At the DFT-LDA level, InGaN₂ (P3m1) shows an a-axis length of 3.324 Å and a lattice constant c of 21.85 Å.
According to GGA-PBE, P on the S site (P(S)) in GeSnSTe (R3m) (site fraction 1/7) (remark: doubtful) has a substitution energy E_sub of 1.0 eV.
At the GFN1-xTB (tight binding) level, TiWMoReS₈ (Pmm2) (remark: doubtful: it relaxed to a cell whose proportions differ from the given one's by over 8%) shows a compression modulus of 54 GPa.
At the BLYP level, B on the C site (B(C)) in Na₂PdC₂ (P3̄m1) (25% B-doped, at a (0001) biaxial strain of -1.2% (ordered structure's axes)) shows a calculated largest spacing between adjacent energy levels near the Fermi level of 0.430 eV and a calculated HOMO-LUMO energy gap ΔE_HL of 0.000 eV. In the lab, undoped Na2PdC2 (P-3m1) shows a smallest direct gap of 2.09 eV (powder, diffuse reflectance).
At the GGA-PBEsol level, the (0001) surface of dhcp Co (P63/mmc) (14.1 Å film) (remark: doubtful: it includes the strain energy of another functional's geometry) shows a surface energy γ of 2.5 J/m2. Experiment gives Co (phase not stated) a mean surface energy of 2.282 J/m² (high temperature, printed temperature unit doubtful).
At the r2SCAN+D4 level, a neutral Te antisite on the Sb site (Te(Sb)) (site 2 of 3) in BiSb₃SeTe₅ (Cm) (30-atom simulation cell, with respect to the elemental phases) (remark: doubtful: it includes the strain energy of another functional's geometry) shows an E_form of 1.0 eV.
At the revTPSS level, Hf on the Bi site (Hf(Bi)) (next to 2 Se and 4 Te) in Bi₂Sb₄Se₂Te₇ (P1) (site fraction 1/4) (remark: doubtful: it includes the strain energy of another functional's geometry) shows a substitution energy E_sub of -1.4 eV.
At the PBE+D3 level, Na₂BiSbO₄ (C2) shows a calculated minimum direct band gap of 1.177 eV.
According to MS2, the (001) surface of Li4PH (I41/a) (6.0 Å film) has an E_vac − E_CBM of 1.6 eV.
At the HSE06@PBE level, a (112̄0)-oriented surface of SrPbF₄ (R3̄m) (8.3 Å slab) shows an ionization energy of 7.2 eV.
At the GGA-PBE level, a (010)-oriented surface of BaSb₂ (C2/m) (5.1 Å slab) shows a surface energy γ of 0.3 J/m2.
According to DFT-LDA, a neutral missing Se atom (v(Se)) in InGaSSe (P6̄m2) (32-atom simulation cell, with respect to the elemental phases) (remark: doubtful: it includes the strain energy of another functional's geometry) has an E_form of 1.9 eV.